First-principles data

TaNbO5 (space group #6), N replacing O (next to 2 Ta), site fraction 1/20 by r2SCAN (remark: doubtful) -> theoretical widest gap near the Fermi level 1.369 eV
K2Be2AsP (space group #187) by HSE06 -> theoretical widest gap near the Fermi level 1.592 eV, theoretical gap between filled and empty levels 1.592 eV
ScGe2SbTe5 (space group #156), Hg replacing Sb, site fraction 1/4 by LDA -> theoretical widest gap near the Fermi level 0.450 eV, theoretical gap between filled and empty levels 0.000 eV
AlCl3 (space group #12), Zn replacing Al, 25% Zn-doped, under -1.5% (001) epitaxial strain by PBEsol0 (remark: doubtful: the k-mesh, or the interpolation on it, may be too coarse) -> theoretical widest gap near the Fermi level 6.116 eV, theoretical gap between filled and empty levels 0.000 eV
Ga5AlN6 (space group #156), Pb replacing Ga (site 5 of 5), site fraction 1/20 by r2SCAN+rVV10 -> theoretical widest gap near the Fermi level 1.622 eV, theoretical gap between filled and empty levels 0.000 eV
ScAlGa6O12 (space group #1) by RPBE -> theoretical widest gap near the Fermi level 2.552 eV, theoretical gap between filled and empty levels 2.552 eV
InAl2Sb3 (space group #1), neutral Al on the In site (site 2 of 2), supercell of 24 atoms by HSE03 -> theoretical widest gap near the Fermi level 1.421 eV, theoretical gap between filled and empty levels 1.421 eV
matlockite-type BaFCl by HSE06@PBE -> theoretical widest gap near the Fermi level 6.860 eV, theoretical gap between filled and empty levels 6.860 eV
In3GaAl2N6 (space group Cm), Ge substituting for Al (site 2 of 2), 1 in 6 by PBEsol -> theoretical widest gap near the Fermi level 0.685 eV, theoretical gap between filled and empty levels 0.000 eV
ZnSiO3 (space group #155), neutral O vacancy (4-fold site), supercell of 40 atoms by HSE06@PBE -> theoretical widest gap near the Fermi level 4.008 eV, theoretical gap between filled and empty levels 4.008 eV
Sn2TiGeSe8 (space group #81) by PBEsol0 -> theoretical widest gap near the Fermi level 2.421 eV, theoretical gap between filled and empty levels 2.421 eV
SnGeO2 (space group #129), neutral O self-interstitial, supercell of 32 atoms by HSE06@PBE -> theoretical widest gap near the Fermi level 1.883 eV, theoretical gap between filled and empty levels 1.883 eV
SrI2 (space group #62), neutral I vacancy (3-fold site), supercell of 24 atoms by HSE06@PBE -> theoretical widest gap near the Fermi level 3.267 eV, theoretical gap between filled and empty levels 0.725 eV, net spin moment of the cell 1 μB, largest spin moment on one atom 0.031 μB
moissanite-6H (SiC), B replacing C (site 3 of 3), site fraction 1/24 by LDA -> theoretical widest gap near the Fermi level 1.413 eV, theoretical gap between filled and empty levels 0.000 eV; vs measured: undoped SiC (α (mainly 6H), P63mc): band gap = 2.86 eV (298 K)
InGa5N6 (space group #156) by SCAN -> theoretical widest gap near the Fermi level 1.066 eV, theoretical gap between filled and empty levels 1.066 eV
Ge2Si (space group #156), As replacing Si (site 3 of 4), site fraction 1/12 by PBE -> theoretical widest gap near the Fermi level 0.225 eV, theoretical gap between filled and empty levels 0.000 eV
CdZn3Te4 (space group #6), Al replacing Zn (site 3 of 3), 16.7% Al-doped by PBEsol -> theoretical widest gap near the Fermi level 0.823 eV, theoretical gap between filled and empty levels 0.000 eV
HfZrO4 (space group #4), N replacing O (site 2 of 4), 12.5% N-doped by HSE06@PBE -> theoretical widest gap near the Fermi level 2.228 eV, theoretical gap between filled and empty levels 1.765 eV, net spin moment of the cell 1 μB, largest spin moment on one atom 0.260 μB
Ga4AlP5 (space group #160) by r2SCAN -> theoretical widest gap near the Fermi level 1.853 eV, theoretical gap between filled and empty levels 1.853 eV
Sr4MgZnN4 (space group #65), neutral Sr vacancy (site 2 of 2), supercell of 30 atoms by r2SCANh -> theoretical widest gap near the Fermi level 0.252 eV, theoretical gap between filled and empty levels 0.000 eV, largest spin moment on one atom 0.461 μB
CuPt-ordered GaAlAs2 (space group R3m) by PBEsol -> theoretical widest gap near the Fermi level 0.600 eV, theoretical gap between filled and empty levels 0.600 eV
R-phase BiFeO3 by PBEsol -> theoretical widest gap near the Fermi level 0.852 eV, theoretical gap between filled and empty levels 0.852 eV
AlH3 (space group Pnnm), Ge substituting for Al (site 2 of 2), 16.7% Ge by LDA -> theoretical widest gap near the Fermi level 0.935 eV, theoretical gap between filled and empty levels 0.000 eV; vs measured: undoped AlH3 (R-3c): optical gap = 3.72 eV (powder, UV-vis diffuse reflectance absorption edge)
HfZrS4 (space group P21/m) by HSE06 -> theoretical widest gap near the Fermi level 1.751 eV, theoretical gap between filled and empty levels 1.751 eV